First-principles data

When the (001) face of Cu5GeO4 [P2_1/c] is calculated with r2SCAN meta-GGA, the surface energy per unit area is 0.66 J/m2.
When HfSiP [P4/nmm] is calculated with r²SCAN+rVV10, the ρ_calc is 7.93 g/cc, the E_coh per atom is 5.86 eV per atom and the total DOS at the Fermi energy is 0.283 per eV per atom.
When Fe substituting for Cu (Fe_{Cu}) in stannite Cu2ZnGeS4 is calculated with the study of a defect (r²SCAN, against HSE06's band edges), the energy of formation of the defect with the Fermi energy at the gap centre, in the growth limit that favours it is 0.63 eV.
We ran r2SCAN meta-GGA on the (211) surface of Co5SiB2 [I4/mcm] and found that its surface energy per unit area is 2.52 J/m2.
We ran r2SCAN meta-GGA on the (10-1) face of titanium niobium carbide (TiNb2C2) [C2/c] (remark: on (10−1), next to Nb and Ti) and found that its r2SCAN energy of H2 fragments coadsorbed on neighboring sites is -1.72 eV.
We ran r2SCAN meta-GGA on calcium gadolinium oxide (Ca2GdO3) [P-3m1] and found that its rigidity modulus is 83 GPa and its tensile modulus is 205 GPa.
We ran r²SCAN+rVV10 on MoCd7Sn8Sb8As8 [P1] and found that its ρ_calc is 5.74 g/cc, its E_hull (compound itself excluded from the hull) is 91 meV/atom and its E_coh per atom is 2.84 eV per atom.
We ran r2SCAN meta-GGA on the Re-Co-Pd compound ReCo7Pd24 [Pm-3m] and found that its volume is 14.3 Å³ per atom.
We ran r2SCAN meta-GGA on the Fe-Pt compound Fe3Pt7 [C2/m] and found that its minimum anti-site pair energy is 0.08 eV.
When β-CrAsO4 is calculated with r²SCAN+rVV10, the ΔH_f is -1.82 eV per atom. Experiment gives CrAsO4 (phase not stated) a formation enthalpy of -1062.1 kJ/mol (298.15 K).
When the (010) face of Ta-Nb-Mo compound TaNbMo [Fmm2] is calculated with r2SCAN meta-GGA, the surface energy per unit area is 2.56 J/m2.
When strontium calcium bismuth oxide (Sr7CaBi16O48) [P-31m] is calculated with HSE06 hybrid DFT, the ΔH_f is -1.30 eV per atom.
When the (101) face of manganese americium nitride (MnAm2N3) [Immm] is calculated with r2SCAN meta-GGA, the surface energy per unit area is 1.46 J/m2.
When Ag16RuTa15O48 [R-3] is calculated with r2SCAN meta-GGA, the maximum local magnetic moment is 1.46 Bohr magnetons, the magnetic polarization J is 0.00 T and the ferromagnetic stabilization energy relative to the lowest competing magnetic order is -4 meV per magnetic atom.
We ran optB86b-vdW on GeF4 [I-43m] and found that its volume is 16.2 Å³ per atom. Measurements on it find a volume of 16.50 Å³/atom (diffraction).
We ran r2SCAN meta-GGA on a H interstitial defect (H_{i}) in Zr7O8N4 [P1] and found that its relaxation volume of one H interstitial is 3.0 Å³ and its M_tot(host cell + one H atom) − M_tot(host cell) is 0.00 Bohr magnetons.
We ran r2SCAN meta-GGA on MgNiGa4 [Cmcm] and found that its bulk elastic modulus is 86 GPa.
We ran r²SCAN+U+rVV10 on barium nickel oxide (BaNi4O8) [R-3m] and found that its rigidity modulus is 46 GPa and its tensile modulus is 120 GPa.
When manganese iron titanium oxide (MnFeTi2O6) [P1] is calculated with r2SCAN meta-GGA, the maximum local magnetic moment is 4.02 Bohr magnetons, the magnetic polarization J is 0.00 T and the ferromagnetic stabilization energy relative to the lowest competing magnetic order is -21 meV per magnetic atom.
When Mg3SeS2 [Cc] is calculated with r²SCAN+rVV10, the ΔH_f is -1.58 eV per atom.
When As substituting for Se (As_{Se}) in Ag2SiSe3 [Cmc2_1] is calculated with r²SCAN+rVV10, against HSE06's band edges, the depth ΔE of the deepest defect level from the closer of E_c and E_v is 0.63 eV, the defect acceptor level above the valence band edge is 0.63 eV, the classical capture barrier is 1.19 eV and the acceptor PL peak energy is 0.74 eV.
When LuBi2O4Cl [P4/mmm] is calculated with DD-r²SCANH with spin-orbit coupling, the calculated band-gap energy is 2.92 eV.
We ran r2SCAN meta-GGA on a P interstitial defect (P_{i}) in niobium aluminum carbide (Nb3AlC) [Cmcm] (remark: with one C atom pushed out of its site, with the framework broken) and found that its interstitial phosphorus binding energy is -1.79 eV.
When TbSnO3Cl [C2/m] is calculated with HSE06 hybrid DFT (remark: 4f moments left out), the net magnetization is 0.00 Bohr magnetons per atom.
When the Gd-Mg-Ir compound Gd2MgIr2 [Immm] (element: Ir) is calculated with r2SCAN meta-GGA, the average Ir 4f7/2 screening shift is 0.21 eV.
We ran r2SCAN meta-GGA on the (100) face of scandium niobium silicide (Sc2Nb3Si3) [Cmcm] and found that its surface energy per unit area is 2.27 J/m2.
We ran r2SCAN meta-GGA on the Ca-La-Ni compound CaLaNi [Cmcm] and found that its volume is 29.5 Å³ per atom.
We ran HSE06+D3 on Y2SiTe [R-3m] and found that its calculated band-gap energy is 0.00 eV.
When the (100) face of lead zirconium titanium oxide (Pb2ZrTiO6) [I4mm] is calculated with r2SCAN meta-GGA, the surface energy per unit area is 0.99 J/m2.
When the Sc-Co-Al compound ScCoAl5 [P4/mmm] (elements: Al and Co) is calculated with r2SCAN meta-GGA, the lowest Al–Co antisite pair formation energy is 2.75 eV.
When Cu2CdSiTe2S2 [C2] is calculated with r2SCAN meta-GGA, the volume is 23.2 Å³ per atom.
When RbSbF6 [R-3] is calculated with r²SCAN+rVV10, the bulk elastic modulus is 23 GPa.